Comparing methods with experiment: C11

spinel CdIn2S4: calculated: r2SCAN meta-GGA 89.9 GPa; GGA-PBEsol 88.49 GPa; PET-OMat-S (machine-learned potential) 78.03 GPa | measured: 121.5 GPa (spinel, 300 K, Brillouin scattering)
6H-Ba3CoSb2O9: calculated: r²SCAN+U 194 GPa | measured: 173 GPa (single crystal, 100 K, ultrasonic pulse time of flight)
beta′-CuZn: calculated: GGA-PBE 122.3 GPa; r²SCAN+rVV10 154 GPa; DFT-LDA 162 GPa; LAK 136 GPa; r2SCAN meta-GGA 146 GPa; rVV10 121 GPa; GGA-PBEsol 145.3 GPa; r²SCANh 144 GPa | measured: 129 GPa; 129.1 GPa (experiment); 140 GPa (0 K, ultrasonic pulse-echo down to 4.2 K)
zinc-blende ZnS: calculated: GGA-PBEsol 107.2 GPa; r2SCAN meta-GGA 108 GPa; HSE06 hybrid DFT 103 GPa; PBE0 104 GPa; DFT-LDA 116.7 GPa; revPBE+D3 103 GPa; OFR2 105 GPa; GGA-PBE 96.82 GPa | measured: 104 GPa (cubic, single crystal)
antifluorite Mg2Ge (Fm-3m): calculated: PBE0 121 GPa; BLYP 102 GPa; HSE06 hybrid DFT 120 GPa; GGA-PBE 107.2 GPa; r2SCAN meta-GGA 125.2 GPa; RPBE 103 GPa; B3LYP 117 GPa; DFT-LDA 119.4 GPa | measured: 117.9 GPa (sound velocities); 118 GPa (single crystal, 298 K, adiabatic)
α-Zr (P63/mmc): calculated: vdW-DF-cx 151 GPa; rev-vdW-DF2 147 GPa; PBE0 176 GPa; r²SCANh 165 GPa; GGA-PBE 143.4 GPa; GGA-PBEsol 144.8 GPa; DFT-LDA 148 GPa; HSE06 hybrid DFT 171 GPa | measured: 144 GPa (hexagonal, single crystal, 298 K); 143.4 GPa (hcp, single crystal, 298 K); 143.68 GPa (α (hcp), single crystal, 298 K, adiabatic)
hcp Ru: calculated: vdW-DF3-opt2 597 GPa; HSE06 hybrid DFT 671 GPa; AM05 639 GPa; DFT-LDA 658.1 GPa; r²SCAN+D4 622 GPa; OFR2 615 GPa; PBE0 682 GPa; r2SCAN meta-GGA 610 GPa | measured: 562.6 GPa (hcp, single crystal, 298 K, adiabatic); 576.3 GPa; 563 GPa (hexagonal, single crystal, 298 K); 569.9 GPa (hcp, single crystal, 173 K)
zinc-blende InSb: calculated: vdW-DF3-opt2 56.4 GPa; optB88-vdW 54.08 GPa; r²SCAN+D4 64.9 GPa; GGA-PBE 54.24 GPa; DFT-LDA 66 GPa; GGA-PBEsol 60.67 GPa; PBE0 67 GPa; HSE06 hybrid DFT 65.1 GPa | measured: 66.9 GPa (sphalerite, single crystal, 300 K); 67.2 GPa (zincblende, 298 K); 66.69 GPa (zincblende); 67 GPa (zincblende, single crystal, 298 K, adiabatic)
L12 LaSn3 (Pm-3m): calculated: GGA-PBE 79.26 GPa; GGA-PBEsol 93.9 GPa; rev-vdW-DF2 72.13 GPa; r2SCAN meta-GGA 86.86 GPa; PBE+D3 83.26 GPa; PET-OMAD-S (machine-learned potential) 67.58 GPa; DFT-LDA 100.8 GPa; MACE-MPA-0 (machine-learned potential) 71.27 GPa | measured: 70.5 GPa (295 K, inelastic neutron scattering)
Te (P3121): calculated: GGA-PBE 68.5 GPa; r2SCAN meta-GGA 20.67 GPa; PET-MAD-S 1.6 (machine-learned potential) 22.54 GPa; RPBE 26.05 GPa; PET-MAD-S 1.6+D3(BJ) (machine-learned potential) 29.2 GPa; GGA-PBEsol 53.23 GPa; DFT-LDA 59.73 GPa; PET-OMAD-S (machine-learned potential) 50.36 GPa | measured: 32.57 GPa (single crystal)
rock-salt RbBr (Fm-3m): calculated: GGA-PBE 27.1 GPa; HSEsol 34.5 GPa; HSE06 hybrid DFT 29.2 GPa; rSCAN 34.25 GPa; r2SCAN meta-GGA 34.4 GPa; optB88-vdW 39.8 GPa; GGA-PBEsol 33.53 GPa; DFT-LDA 46.1 GPa | measured: 31.52 GPa (cubic, single crystal, 300 K)
NaCl-type KI: calculated: optB88-vdW 35.2 GPa; DFT-LDA 40.52 GPa; GGA-PBE 24.2 GPa; r²SCAN+D4 32.6 GPa; r2SCAN meta-GGA 30.56 GPa; MS2 29.5 GPa; revTPSS 24.3 GPa; HSE06 hybrid DFT 25.4 GPa | measured: 26.7 GPa (single crystal, 293 K, ultrasonic); 26.68 GPa (rock salt, single crystal)
CeIrIn5 (P4/mmm): calculated: r2SCAN meta-GGA 150 GPa | measured: 153.1 GPa (tetragonal, single crystal, 295 K, resonant ultrasound)
3C-SiC: calculated: revPBE+D3 396 GPa; GGA-PBEsol 389.6 GPa; DFT-LDA 403 GPa; PBE0 418 GPa; BLYP 378 GPa; HSE06 hybrid DFT 416 GPa; r2SCAN meta-GGA 414.2 GPa; GGA-PBE 383.4 GPa | measured: 390 GPa (cubic); 399 GPa (3C, Brillouin spectroscopy); 395 GPa
Mg3Al2Si3O12 (Ia-3d): calculated: LAK 300 GPa; r²SCANh 308 GPa; HSE06 hybrid DFT 295 GPa; PBE0 296 GPa; r²SCAN+rVV10 308 GPa; GGA-PBEsol 285 GPa; r2SCAN meta-GGA 302 GPa; DFT-LDA 304 GPa | measured: 296.2 GPa (pyrope, garnet, single crystal, 298 K); 295 GPa (pyrope, garnet, single crystal, 298 K); 296 GPa (pyrope, single crystal, 298 K, adiabatic)
Eu3Fe5O12 (Ia-3d): calculated: GGA-PBEsol 212 GPa; r2SCAN meta-GGA 254 GPa; PBE0 268 GPa; r²SCAN0 287 GPa; GGA-PBE 198 GPa; DFT-LDA 222 GPa; HSE06 hybrid DFT 266 GPa; RPBE 189 GPa | measured: 251 GPa (ultrasonic velocities)